Simulation summary

Within HSE03, Re2Sc2BC2 in P1 is found to have an electronic density of states near the Fermi level (within about 0.4 eV) of 0.318 states/eV per atom.

Within GFN1-xTB (tight binding), Si-II is found to have an electronic density of states near the Fermi level (within about 0.4 eV) of 0.527 states/eV per atom and a total energy with respect to the P6/mmm structure of -38.19 meV per atom.

La4Ni3PtO10 in P-1 (-1% biaxial strain in the (001) plane) was studied in HSEsol, where its magnetic moment equals 0.22 μB/atom.

As measured, USi2 (P6/mmm) has a volume of 20.08 Å³/atom (diffraction). USi2 in Cmmm was studied in DFT (PBEsol), where its volume equals 15.9 Å3/atom.

Within HSE06+D3, C2H6O2S in Cmcm is found to have a computed direct band gap of 8.067 eV and an orientationally averaged effective hole mass (harmonic average) of 2.091 m₀.

Within hybrid DFT (HSE06), Cu2CdGeTe4 in I-42m is found to have a computed band-gap energy of 0.75 eV.

MgHg3S4 in P-43m was studied in rSCAN, where its orientationally averaged effective hole mass (harmonic average) equals 0.277 m₀.

K2NiF4-type Ca2GeO4 in I4/mmm (biaxially strained by -0.75% in the (100) plane) was studied in DFT (r2SCAN), where its E_onset (α = 10 μm⁻¹) equals 5.479 eV, its reflectivity at 589 nm equals 10.22 %, its optical constant n at 589 nm equals 1.940, its optical extinction coefficient at a wavelength of 589 nm equals 0.000, its optical constant n at 193 nm equals 2.499 and its optical extinction coefficient at a wavelength of 193 nm equals 0.390.